Computed values

According to DFT (r2SCAN), intermetallic TiRu in #74 has a volume of 14.6 Å^3/atom. In experiments on TiRu (Pm-3m), the volume is 14.42 Å³/atom (diffraction).